According to HSE06@PBE, the (10-10) face of wurtzite InP (3.6 Å film) has an ionization energy of 5.74 eV. As measured, InP (phase not stated) has an ionisation energy of 5.69 eV (photothreshold).
According to r²SCAN, a neutral carbon vacancy (V_C) in Zr2InC MAX phase (32-atom cell, from the pure elements) has a formation energy of 3.48 eV.
At the HSE06@PBE level, WMoSe2Te2 [Cm, No. 8] shows a computed smallest direct gap of 1.417 eV.
At the PBEsol level, the (11-20) face of GaAlN2 [R3m, No. 160] (4.7 Å film) shows a surface energy of 2.27 J/m2.
According to PBEsol, PtNiSi2 [P4mm, No. 99] has a volume of 12.9 Å³/atom.
At the PBE+D3(BJ) level, a neutral Se-on-Te antisite (site 1 of 3) in Mo4SSe4Te3 [P3m1] (48-atom cell, from the pure elements) shows a formation energy of -0.73 eV.
According to SCAN, a neutral tantalum vacancy (V_Ta) in TaSe2 [P63/mmc, No. 194] (24-atom cell, Se-rich) (remark: doubtful: it includes the strain energy of another functional's geometry) has a formation energy of 1.42 eV.
At the HSE06 level, a sheet of BN [P-6m2, No. 187] (2 layers) shows a computed smallest direct gap of 5.952 eV. In the lab, BN (hexagonal (h-BN), P63/mmc) shows a smallest direct gap of 6.45 eV (film, doped, 300 K, photocurrent excitation spectroscopy).